When SnO (P4/nmm) is measured, the electron affinity is 3.8 eV (printed film about 4 nm thick, UPS). PBE+D3(BJ) predicts that a free-standing 2D crystal of SnO (stannous oxide) (Pmn21, No. 31) (4 layers) has an electron affinity of 3.34 eV.

Measurements on the (110) surface of GaAs (F-43m) find an electron affinity of 4.07 eV (single crystal, (110) face, photoelectric threshold minus gap). DFT (PBEsol) predicts that the (1 1 0) surface of GaAs (gallium(III) arsenide) (10.2 Å film) has an electron affinity of 4.11 eV.

DFT (r2SCAN) gives GaAlAsSb(11-20) surface (R3m, No. 160) (8.3 Å film) an electron affinity of 4.09 eV.

PBE+D4 gives BaGa2As2(0 1 0) surface (P21/c, No. 14) (19.7 Å film) an electron affinity of 2.66 eV.

Experimentally, AlAs (F-43m) has an electron affinity of 3.5 eV (300 K). r2SCAN+D3(BJ) predicts that the (110) surface of zinc-blende AlAs (F-43m) (10.0 Å film) has an electron affinity of 4.45 eV.

DFT (PBE) predicts that wurtzite aluminium phosphide(11-20) surface (3.9 Å film) has an electron affinity of 3.76 eV.

DFT (LDA) predicts that a free-standing 2D crystal of CdI2-type hafnium(IV) selenide (2 layers) has an electron affinity of 5.35 eV.

DFT (LDA) gives In2GaP2As(1 0 0) surface (Imm2, No. 44) (8.3 Å film) an electron affinity of 4.12 eV.

MS2 gives a free-standing 2D crystal of AlNbAs2Br2 (Pm, No. 6) (2 layers) (remark: doubtful) an electron affinity of 5.33 eV.

HSE06@PBE gives a sheet of Sb2Te3 (Pnma) (2 layers) an electron affinity of 3.91 eV.

hybrid DFT (HSE06) gives a sheet of SrFI (P4/nmm) (2 layers) an electron affinity of 1.83 eV.

DFT (LDA) predicts that a free-standing 2D crystal of 1T-hafnium disulphide (P-3m1, No. 164) (3 layers) has an electron affinity of 5.51 eV.

DFT (PBE) predicts that the (11-20) surface of InAlSb2 (R3m) (9.0 Å film) has an electron affinity of 3.95 eV.

DFT (PBE) predicts that HfSnO4(0 1 0) surface (P21/m, No. 11) (3.4 Å film) has an electron affinity of 4.97 eV.

HSE06@PBE gives a free-standing 2D crystal of ordered GeS0.5Se0.5 (P21/m, No. 11) (1 layer) an electron affinity of 3.10 eV.

HSEsol gives the (11-20) surface of ZnSiN2 (P3m1) (6.1 Å film) an electron affinity of 3.62 eV.

HSEsol predicts that silver(I) perrhenate scheelite(0 0 1) surface (14.5 Å film) has an electron affinity of 4.80 eV.

As measured, Ta2O5 (phase not stated) has an electron affinity of 3.3 eV. DFT (PBEsol) predicts that the (0 1 0) surface of Ta2O5 (tantalum(V) oxide) (Cmmm, No. 65) (19.5 Å film) has an electron affinity of 4.72 eV.

Experiment gives NaBr (Fm-3m) an electron affinity of 0.4 eV (experimental parameter quoted from the review by Poole et al.). AM05 gives B1 sodium bromide(1 1 0) surface (8.4 Å film) an electron affinity of 1.85 eV.

DFT (LDA) predicts that KCaCO3F(11-20) surface (P-6m2, No. 187) (7.7 Å film) has an electron affinity of 2.24 eV.

DFT (PBE) gives the (11-20) surface of Sn2GeSeTe2 (P3m1) (8.7 Å film) an electron affinity of 3.99 eV.

PBE+D3(BJ) predicts that Mg2ZnO3(0 1 0) surface (Immm, No. 71) (8.6 Å film) has an electron affinity of 2.76 eV.

HSE06@PBE gives a free-standing 2D crystal of BiSbSeTe2 (C2/m, No. 12) (2 layers) an electron affinity of 4.28 eV.

DFT (PBEsol) gives a (110) slab of BN (boron nitride) (about 8 Å thick) an electron affinity of 4.26 eV.